r2SCAN+rVV10 predicts that orthorhombic Bi7Sm3 (Immm, orthorhombic) has a volume per atom of 31.1 Å³/atom.
r2SCAN gives Mg2CoGaGe2 (Pccm) (no spin) a volume per atom of 16.7 Å³/atom.
r2SCAN predicts that hexagonal AlO3Rh (P63/mmc, hexagonal) has a volume per atom of 9.8 Å³/atom.
PBEsol predicts that Nb2O3F3 (I213) has a volume per atom of 15.5 Å³/atom.
vdW-DF-cx gives monoclinic SSe2Ti (P21/m, monoclinic) a volume per atom of 19.9 Å³/atom.
r2SCAN predicts that hexagonal Ag10CaK (P6/mmm, hexagonal) has a volume per atom of 21.2 Å³/atom.
r2SCAN+rVV10 predicts that tetragonal CdGa2Sb4Sn (I-4, tetragonal) has a volume per atom of 31.3 Å³/atom.
r2SCAN gives tetragonal GeLi2S4Zn (I-4, tetragonal) a volume per atom of 20.0 Å³/atom. Experimentally, GeLi2S4Zn (Pc) has a volume of 19.84 Å³/atom (296 K, diffraction).